| Crystal | Space group | System | Functional | Result | measured |
|---|---|---|---|---|---|
| Al2SiO5 | C2/c, No. 15 | - | GGA-PBE | closest interatomic contact involving aluminum 1.805 Å | - |
| CaGa2As2 | R-3m, No. 166 | -1% uniaxial strain along [11-20] | GGA-PBE | wavenumber of the lowest-lying optical phonon at the Brillouin zone centre (negative if imaginary) 69.97 cm⁻¹ | - |
| Cu2ScGaO4 | P-3m1, No. 164 | - | PBE+U | c33 380.1 GPa; c44 20.69 GPa; Voigt-Reuss-Hill Poisson ratio ν_VRH 0.346; longitudinal acoustic velocity (polycrystalline average) 6.181 km s⁻¹; transverse sound velocity vt of the polycrystalline aggregate 3.002 km s⁻¹; Debye characteristic temperature from elastic data 434.9 K | - |
| HfSiO4 | F-43m | - | GGA-PBE | atomic volume 23.3 Å^3/atom | HfSiO4 (I41/amd): volume = 10.73 Å³/atom (diffraction) |